Calculated properties

PBE predicts that ordered AlAs$_{0.5}$Sb$_{0.5}$ (P3m1, no. 156) has an incompressibility of 56 GPa.
r2SCAN predicts that Sr$_3$Zr$_2$RuO$_9$ (strontium zirconium ruthenium oxide) (P-3m1, no. 164) has an incompressibility of 175 GPa.
LDA predicts that LaGe2NbO8 (I-4m2) has an incompressibility of 188 GPa.
PBEsol predicts that Ca$_2$TiSnO$_6$ (calcium titanium tin oxide) (R3, no. 146) has an incompressibility of 139 GPa.
PET-OMAD-S (machine-learned potential) gives Al$_6$As$_3$P$_2$Sb (Cm, no. 8) an incompressibility of 69 GPa.
SevenNet-l3i5 (machine-learned potential) gives BiRuO$_3$ (bismuth ruthenium oxide) (R3c, no. 161) an incompressibility of 138 GPa.
PBE gives InAlS$_3$ (indium aluminum sulfide) (R-3, no. 148) an incompressibility of 81 GPa.
PET-MAD-S 1.6+D3(BJ) (machine-learned potential) predicts that ordered MoS$_{1.25}$Te$_{0.25}$Se$_{0.5}$ (Pm, no. 6) has an incompressibility of 46 GPa.
MACE-MPA-0 (machine-learned potential) predicts that ordered Mg$_{0.5}$Cd$_{0.5}$SO$_4$ (Amm2, no. 38) has an incompressibility of 61 GPa.
PBEsol predicts that Pd6GeSi2 (P-62m) has an incompressibility of 194 GPa.
PBEsol gives C$_2$HfSi (P3m1, no. 156) an incompressibility of 176 GPa.
PBEsol gives LiCuClBr (P3m1) an incompressibility of 38 GPa.
PET-OMAD-S (machine-learned potential) predicts that Be2Pb2AsP3 (R3m) has an incompressibility of 64 GPa.
SevenNet-l3i5 (machine-learned potential) predicts that LiBiO$_3$ (lithium bismuth oxide) (R-3, no. 148) has an incompressibility of 63 GPa.
revPBE+D3(BJ) gives MgO (magnesium oxide) an incompressibility of 155 GPa. Experimentally, it has a bulk modulus of 160 GPa (periclase, isothermal).
PET-OMat-S+D3(BJ) (machine-learned potential) gives NaLiCoAlO4 (Cm) an incompressibility of 143 GPa.
PET-OMat-S (machine-learned potential) predicts that ordered HfZr$_{0.5}$Ti$_{1.5}$CN$_2$ (Amm2, no. 38) has an incompressibility of 245 GPa.
MACE-MPA-0+D3(BJ) (machine-learned potential) predicts that Hf$_3$S$_4$Se$_2$ (Cm, no. 8) has an incompressibility of 39 GPa.
PET-OMat-S (machine-learned potential) predicts that ordered Ti$_{0.5}$Zr$_{0.5}$Ge$_{0.5}$Si$_{1.5}$ (C222, no. 21) has an incompressibility of 120 GPa.
PET-OMat-S (machine-learned potential) gives Ta2AsP (Pc) an incompressibility of 190 GPa.
PBE gives CuInTe2 (P3m1) an incompressibility of 40 GPa. When CuInTe2 (I-42d) is measured, the bulk modulus is 45 GPa (at room temperature).
PET-MAD-S 1.6 (machine-learned potential) predicts that Ge$_3$N$_3$P$_5$Sn$_3$ (P-6, no. 174) has an incompressibility of 47 GPa.
PET-MAD-S 1.6 (machine-learned potential) predicts that C$_3$NNb$_2$Ti$_2$ (I4/mmm, no. 139) has an incompressibility of 255 GPa.
PBEsol predicts that body-centered cubic Li has an incompressibility of 14 GPa. In experiments on it, the bulk modulus is 11.55 GPa (isothermal).
PET-OMAD-S (machine-learned potential) predicts that the Ti-Mo compound TiMo$_7$ (Cmmm, no. 65) has an incompressibility of 238 GPa.
MACE-MPA-0 (machine-learned potential) gives the V-Mn-Fe compound V$_2$MnFe (P4/mmm, no. 123) an incompressibility of 211 GPa.
SevenNet-0 (machine-learned potential) gives Ag$_2$PdH$_4$ (silver palladium hydride) (I4/mmm, no. 139) (remark: doubtful: it relaxed to a cell whose proportions differ from the given one's by over 8%) an incompressibility of 76 GPa.
PET-OMat-S (machine-learned potential) predicts that Co2NiPtSi8 (P2/m) has an incompressibility of 164 GPa.
SevenNet-l3i5 (machine-learned potential) gives ordered Al$_{0.5}$In$_{1.5}$O$_3$ (Cm, no. 8) an incompressibility of 120 GPa.
PET-OMat-S (machine-learned potential) predicts that ScTiC2 (R-3m) has an incompressibility of 193 GPa.
PET-OMat-S+D3(BJ) (machine-learned potential) predicts that BiSbSe$_3$ (R3m, no. 160) has an incompressibility of 39 GPa.
GFN1-xTB (tight binding) predicts that zinc-blende SiGe (F-43m) has an incompressibility of 76 GPa.